Simulation summary

We ran DFT (r2SCAN) on rhombohedral Re$_{2}$B$_{3}$ (R-3m, #166) and found that its formation energy from the elements is -0.3 eV per atom.
When tetragonal K$_{2}$MgPd$_{2}$ (P4/nmm, #129) is calculated with DFT (r2SCAN), the average volume per atom is 37 Å^3/atom.
When Mn3SnH (Pm-3m) is calculated with DFT (r2SCAN), the magnetic moment is 0.0 μ_B/atom.
When triclinic Sn$_{2}$(BF$_{4}$)IF$_{2}$ (P1, #1) is calculated with r²SCAN+rVV10, the crystallographic density D$_{x}$ is 4.30 g/cm^3, the E$_{hull}$ (compound itself excluded from the hull) is 28 meV atom⁻¹ and the atomisation energy per atom is 4.41 eV per atom.
When tetragonal LaGeB (I4$_{1}$md, #109) is calculated with DFT-PBEsol, the average volume per atom is 18 Å^3/atom.
We ran r²SCAN+rVV10 on Ti4Ag7Ga5 (P4/mmm) and found that its crystallographic density D$_{x}$ is 8.40 g/cm^3, its atomisation energy per atom is 3.83 eV per atom and its N(E$_{F}$) is 0.439 per eV per atom.
We ran DFT-PBEsol on tetragonal Pd$_{4}$AgCdP (P4/mmm, #123) and found that its phonon-limited electrical resistivity at 300 K in the lowest-resistivity direction is 9.56 micro-ohm cm, its resistivity anisotropy ρ$_{max}$/ρ$_{min}$ is 1.31, its electron-phonon resistivity at 77 K in the Ziman approximation is 1.89 micro-ohm cm, its temperature coefficient of the phonon-limited resistivity at 300 K is 0.36 % per K, its electron momentum relaxation time at 300 K (Drude model) is 27.5 fs and its ħω_p (PBEsol) is 3.96 eV.
When MoSeS (P-6m2) (temperature: 300, bands: hse06, carriers: holes, doping: 19) is calculated with r²SCAN's bands fitted to HSE06's (with spin-orbit coupling), the HSE06+SOC band gap of the bands used is 1.06 eV.
We ran DFT (r2SCAN) on rhombohedral Lu$_{2}$S (R-3m, #166) and found that its average volume per atom is 23 Å^3/atom.
We ran r²SCAN+rVV10 with independent particles and r²SCAN+rVV10's gap on rhombohedral Sn$_{3}$S$_{2}$Cl$_{2}$ (R-3m, #166) and found that its ε$_{∞}$ (IPA) is 11.90 and its polarization-dependent absorption edge shift is 0.28 eV.
We ran DFT (r2SCAN) on trigonal CuScTe$_{2}$ (P3m1, #156) and found that its CBM effective mass is 0.60 m0.
We ran DFT (r2SCAN) on orthorhombic La$_{3}$CoN (Pnma, #62) and found that its average volume per atom is 24 Å^3/atom.
We ran hybrid DFT (HSE06) on cubic BaPbHf$_{2}$O$_{6}$ (Fm-3m, #225) (remark: without LO-TO splitting) and found that its highest phonon wavenumber at q = 0 (without LO–TO splitting) is 842 cm⁻¹.
When perovskite-type CeRh$_{3}$B is calculated with DFT (r2SCAN), the average volume per atom is 15 Å^3/atom. Experimentally, CeRh3B (Pm-3m) has a volume of 14.56 Å³/atom (diffraction).
We ran r²SCAN+rVV10 on cubic RbGaSiF$_{6}$ (F-43m, #216) and found that its average volume per atom is 15 Å^3/atom.
We ran r²SCAN+D4 on GaAsH2Cl2 (Imm2) and found that its average volume per atom is 21 Å^3/atom.
When cubic La$_{4}$Pt$_{3}$ (I-43d, #220) is calculated with PBEsol, quasi-harmonic to first order, the average linear thermal expansion coefficient at 300 K (PBEsol) is 12.5 10⁻⁶/K, the PBEsol mean coefficient of linear thermal expansion (CLTE) between 300 and 1000 K is 12.6 10⁻⁶/K, the Grüneisen γ (PBEsol, 300 K) is 1.58 and the isochoric thermal pressure coefficient at 300 K calculated with the PBEsol functional is 2.54 MPa/K.
When tetragonal CaSn (P4/mmm, #123) is calculated with DFT (r2SCAN), the calculated band gap is 0.0 eV.
We ran r²SCAN+rVV10 on orthorhombic Sr$_{3}$GeN (Pnma, #62) and found that its plasma frequency ratio (largest/intermediate) is 8.4.
When monoclinic Li$_{2}$CaZrSe$_{4}$ (C2, #5) is calculated with DFT (r2SCAN), the formation energy from the elements is -1.7 eV per atom.
We ran r²SCAN's bands with HSE06's correction to the gap (with spin-orbit coupling) on tetragonal PbTiO3 (P4mm) (temperature: 300, carriers: holes, doping: 19) and found that its calculated band gap in the presence of spin-orbit coupling is 3.19 eV.
We ran r²SCAN+rVV10 on Li2HfCl6 (C2/m) and found that its static dielectric constant is 7.
When hexagonal KTiS$_{2}$ (P6$_{3}$/mmc, #194) is calculated with r²SCAN, from the Fermi surface, the average unscreened plasma frequency is 1.50 eV.
When GaGeSe (P-3m1) is calculated with r²SCAN+rVV10, averaged at 300 K, the direction-averaged hole mass is 0.42 m0.